{"formula": "D019 Ti₃Sn", "sg": "P6₃/mmc", "xc": "GAM", "volume per atom [Å³/atom]": 17.9}
{"formula": "cubic AgIF₆", "sg": "Fm3̄m", "xc": "GGA-PBEsol", "calculated lowest direct bandgap [eV]": 2.643}
{"formula": "monoclinic Al₂Se₂S", "sg": "Cm", "xc": "r²SCAN+D3(BJ)", "remark": "without LO-TO splitting", "highest phonon wavenumber at q = 0 (without LO–TO splitting) [1/cm]": 462}
{"formula": "Be3Zn3S5Se", "sg": "P3m1", "xc": "PET-OMAD-S (machine-learned potential)", "formation enthalpy [eV/atom]": -0.87}
{"formula": "monoclinic Mo₃Pt intermetallic", "sg": "P2/m", "xc": "r²SCAN", "mean density of states in a window of roughly ±0.4 eV centred on E_F [states/eV per atom]": 0.799}
{"formula": "tetragonal VGeW", "sg": "I4mm", "xc": "optB86b-vdW", "calculated band-gap energy [eV]": 0.00}
{"formula": "orthorhombic In₄BSb₅", "sg": "Imm2", "case": "-0.5% (001) biaxial strain", "xc": "rMS-RPBEl", "calculated band-gap energy [eV]": 0.00}
{"formula": "Cu3Ag", "sg": "I4/mmm", "xc": "GGA-PBEsol", "formation enthalpy [eV/atom]": 0.08}
{"formula": "trigonal Ga₃P₂Sb", "sg": "P3m1", "xc": "HSE06", "calculated lowest direct bandgap [eV]": 0.518, "lab value": "Ga3P2Sb (alloy, F-43m): band gap = 1.65 eV (film)"}
{"formula": "trigonal CsGeSbI₆", "sg": "P312", "case": "P = 1 GPa", "xc": "GGA-PBEsol", "remark": "without LO-TO splitting", "highest phonon wavenumber at q = 0 (without LO–TO splitting) [1/cm]": 169}
{"formula": "Al2CS", "sg": "I-42d", "xc": "GGA-PBEsol", "remark": "doubtful", "hole effective mass m_h* harmonically averaged over directions [m_0]": 0.485}
{"formula": "tetragonal Cs₂SeI₄", "sg": "I4/mmm", "case": "-2.4% (001) biaxial strain", "xc": "CHGNet 0.3.0+D3(BJ) (machine-learned potential)", "volume per atom [Å³/atom]": 48.4}
{"formula": "TiAs", "sg": "P-6m2", "case": "-3% biaxial strain in the (0001) plane, other dimensions held", "xc": "GGA-PBEsol", "remark": "without LO-TO splitting", "highest phonon wavenumber at q = 0 (without LO–TO splitting) [1/cm]": 320}
{"formula": "monoclinic CaLaCoCu intermetallic", "sg": "C2", "xc": "HSE06", "mean density of states in a window of roughly ±0.4 eV centred on E_F [states/eV per atom]": 0.558}
{"formula": "TaW2N3", "sg": "Cm", "xc": "r²SCAN", "formation enthalpy [eV/atom]": -0.55}
{"formula": "tetragonal TaTe₄ (tantalum tetratelluride)", "sg": "P4/mcc", "case": "uniaxially strained by -0.8% along [001]", "xc": "r²SCAN", "remark": "without LO-TO splitting", "highest phonon wavenumber at q = 0 (without LO–TO splitting) [1/cm]": 178}